Simulation summary

- orthorhombic Co₂Si, T/K = 600: r2SCAN (remark: metallic, and in good metals electrons carry most of the heat; the lattice part leaves out scattering by electrons, so may be too high) lattice thermal conductivity (a) 3.5 W/(m K), lattice thermal conductivity (b) 5.2 W/(m K), lattice thermal conductivity (c) 4.7 W/(m K)
- Cu2CdGeTe2Se2 (space group C2), holes: HSE06 + spin-orbit coupling highest power factor over relaxation time (with a coefficient of at least 100 microvolt per K, 300 K) 4.5 ×10¹⁰ W/(m K² s), highest power factor over relaxation time (with a coefficient of at least 100 microvolt per K, 600 K) 20 ×10¹⁰ W/(m K² s)
- CNNaO (space group R3m): r2SCAN electronic permittivity 2.14, ionic permittivity 1.93, refractive index 1.46, birefringence 0.244, reflectance below the gap 0.035, electronic polarisability 3.66 Å³ per formula unit; vs lab value: refractive index 1.629 (powder, at 589 nm, along c, grain immersion)
- hexagonal NNi₃: r2SCAN nearest neighbours (Ni–N) 1.86 Å
- Ge₃SiTi₂ (space group Pmma), T/K = 600: r2SCAN (remark: metallic, and in good metals electrons carry most of the heat; by r2SCAN, their part is 31 W/(m K) at 300 K; the lattice part leaves out scattering by electrons, so may be too high) lattice thermal conductivity (a) 8.0 W/(m K), lattice thermal conductivity (b) 7.5 W/(m K), lattice thermal conductivity (c) 3.7 W/(m K)
- Cu3Au-type Ir₃Zr: r2SCAN (remark: without LO-TO splitting) highest zone-center phonon 206 cm⁻¹
- thiospinel Co₂MnS₄: r2SCAN rms displacement along one axis at 0 K (Co) 0.037 Å, rms displacement along one axis at 0 K (Mn) 0.044 Å, rms displacement along one axis at 0 K (S) 0.046 Å
- Bi₂O₂Sr₅ (space group P4/mmm): r2SCAN and r2SCAN+rVV10 highest polar longitudinal frequency 364 cm-1
- AuGeP₃Si (space group Cm), T/K = 600: r2SCAN median free path (heat carriers) 56 nm, median speed (heat carriers) 2.7 km/s, median lifetime (heat carriers) 21 ps
- S₄Se₄SiV₄ (space group F4̄3m): r2SCAN+U and PBEsol+U largest longitudinal e 0.15 C/m², largest longitudinal d 1.9 pC/N, largest shear d 3.8 pC/N, size of hydrostatic d 0.3 pC/N, largest longitudinal g 16.1 mV m/N, largest thickness coupling k2 0.2 %
- F₂MnO (space group P2₁/c): r2SCAN+U (remark: without LO-TO splitting) highest zone-center phonon 1352 cm⁻¹
- PrPtSn (space group Pnma): r2SCAN phonon-limited resistivity at 300 K 54.0 μΩ cm
- Ga₂O₆Ti₇ (space group C2/m): r2SCAN superconducting gap 0.044 meV, London penetration depth 120 nm, coherence length 790 nm, Sommerfeld coefficient with phonon enhancement 16 mJ/(K² mol of formula units), states of both spins at Fermi level 0.32 per eV per atom, plasma energy 1.9 eV
- Mo₃S₄Se₂ (space group P3m1): r2SCAN+rVV10 and r2SCAN strongest Raman line 247 cm-1, strongest Raman line percent of area 35, strongest Raman line efficiency 1600 ×10⁻⁹ per cm per sr, total Raman efficiency 4600 ×10⁻⁹ per cm per sr, mean electronic permittivity 11.65
- HgS₂Zn (space group P4̄m2): r2SCAN highest polar longitudinal frequency 307 cm-1
- Y2NiB4O10 (space group P21/c), at 600 K: r2SCAN+U frequency below which heat is carried (50%) 85 cm-1, frequency below which heat is carried (90%) 444 cm-1